Simulation summary

1. InGa7Se7S in P3m1: SevenNet-0+D3(BJ) (machine-learned potential) elastic stiffness c44 7.98 GPa
2. cubic perovskite KCdF3, at 12 gigapascals: GLLB-SC electron band mass 0.52 m_0
3. B2 CoFe in Pm-3m: MEAM (force field) mean atomic volume 12 Å³/atom; vs expt.: volume = 11.66 Å³/atom (diffraction)
4. CsPbBr2Cl in P4/mmm, +0.8% biaxial strain parallel to (100): WC mean atomic volume 40 Å³/atom